Calculated properties

| Crystal | Symmetry | Theory | Remark | Bulk modulus B [GPa] | experiment |
|---|---|---|---|---|---|
| ScCu2Ga | P4/mmm | PET-OMAD-S (machine-learned potential) | - | 95 | - |
| Cs₂MgC₂O₆ | R3̄m, No. 166 | DFT-PBEsol | doubtful: it relaxed to a cell whose proportions differ from the given one's by over 8% | 26 | - |
| Ba₂SrMg₂P₄ | C2/m, No. 12 | DFT-PBEsol | - | 48 | - |
| ordered Sr₀.₂₅Ca₀.₇₅AuP | C2/m, No. 12 | PET-OMat-S (machine-learned potential) | - | 68 | - |
| CsLiMgS2 | I-4m2 | MACE-MPA-0+D3(BJ) (machine-learned potential) | - | 25 | - |
| NbP | I4₁md, No. 109 | PET-OMAD-S (machine-learned potential) | - | 178 | bulk modulus 207 GPa (synchrotron XRD in a diamond anvil cell) |
| Zn₂SbTe | P6̄m2, No. 187 | MACE-MPA-0 (machine-learned potential) | - | 46 | - |
| CdHg₂Be₂Te₅ | R3m, No. 160 | PET-OMAD-S (machine-learned potential) | - | 45 | - |
| Ag₂CdGeS₂Se₂ | Fmm2, No. 42 | DFT-PBEsol | - | 61 | - |
| LaMgAg | I4/mmm, No. 139 | PET-MAD-S 1.6 (machine-learned potential) | doubtful: it relaxed to a cell whose proportions differ from the given one's by over 8% | 48 | - |
| RhPtNi₂Cu₄ | Fmm2, No. 42 | DFT-PBEsol | - | 205 | - |
| ordered Rb₁.₅K₀.₅S | P4̄m2, No. 115 | DFT-PBEsol | - | 18 | - |